Compound, Symmetry, Case, Method, Result, expt.
hexagonal CaSb(10-10), P63/mmc, 8.2 Å film, HSE06, calculated smallest valence-to-conduction band gap at the same k-point 0.980 eV, -
orthorhombic CsO2Cl(100), Cmcm, 16.2 Å film, HSE06, calculated smallest valence-to-conduction band gap at the same k-point 4.197 eV, -
orthorhombic InAl2As3(100), Pmn21, 4.1 Å film, GW (G₀W₀@r2SCAN), calculated smallest valence-to-conduction band gap at the same k-point 3.438 eV, -
rhombohedral SrLaAsS(11-20), R3m, 6.5 Å film, N12-SX, calculated smallest valence-to-conduction band gap at the same k-point 1.001 eV, -
Mg2Si, Fm-3m, "(311) surface, 17.2 Å film", HSE06, calculated smallest valence-to-conduction band gap at the same k-point 0.375 eV, "bulk Mg2Si (Fm-3m): smallest direct gap = 2.17 eV (roughly, at 77 K, by reflectivity)"
GeAs2Te4, R-3m, "sheet, 1 layer", HSE06, calculated smallest valence-to-conduction band gap at the same k-point 0.836 eV; hole effective mass (harmonic mean over directions) 0.242 m₀, -
orthorhombic CsBeF3(001), P212121, 6.5 Å film, HSE06, calculated smallest valence-to-conduction band gap at the same k-point 8.192 eV, -
tetragonal GeTe2 (germanium ditelluride), I-42d, "(110) slab, 20.5 Å film", HSEsol+SOC, calculated smallest valence-to-conduction band gap at the same k-point 0.413 eV, -
orthorhombic Ca3TaN3(001), Cmcm, 7.6 Å film, HISS, calculated smallest valence-to-conduction band gap at the same k-point 0.524 eV, -
trigonal PbAl2ZrO6(10-10), P-3m1, 11.9 Å film, HSEsol, calculated smallest valence-to-conduction band gap at the same k-point 3.065 eV, -
monoclinic SrSeO3 (strontium selenite), P21/m, "(001) slab, 12.5 Å film", HSE06, calculated smallest valence-to-conduction band gap at the same k-point 5.184 eV, -
BaMgS2, -, "(001)-cut slab, about 9 Å thick (on the ordered crystal's own axes), with Pb for the outermost Ba", HSE06, calculated smallest valence-to-conduction band gap at the same k-point 2.519 eV, -